Crystal	Symmetry	Case	Method	Remark	Result	expt.
CdHgIn2F10	P-1	-	DFT (PBEsol)	-	average electron effective mass 0.46 m_e	-
tetragonal Au2Cu2SnSb	I4mm, No. 107	-	HSE06 hybrid DFT	-	computed band gap 0.00 eV	-
rhombohedral Ge2STe	R3m, No. 160	-	rVV10	without LO-TO splitting	ω_max(Γ) 216 cm⁻¹	-
tetragonal CdSn4Se5	I4/m, No. 87	-	HSE06 hybrid DFT	-	computed band gap 0.28 eV	-
D022 VPt3	-	ε_[110] = +0.75%, uniaxial	SOGGA11	-	V/N 14.8 A^3/atom	unstrained VPt3 (I4/mmm): volume 14.36 Å³/atom (diffraction)
orthorhombic HfTiGe2O8	Cmmm, No. 65	-	DFT (PBEsol)	doubtful: two programs disagree under PBEsol	isotropic average of the lattice thermal conductivity tensor at 300 K 12.34 W/m·K; lattice thermal conductivity (κ_xx + κ_yy + κ_zz)/3 at 300 K with one isotope per element 12.46 W/m·K	-
tetragonal Pb2Si3C4Ge	I-4m2, No. 119	-	PBEsol+SOC	doubtful: it includes the strain energy of another functional's geometry	formation energy from the elements 0.75 eV atom⁻¹	-
orthorhombic TaW2Ge6	C222, No. 21	-	HSE06 hybrid DFT	-	DOS near E_F (about ±0.2 eV) 0.272 states/eV per atom	-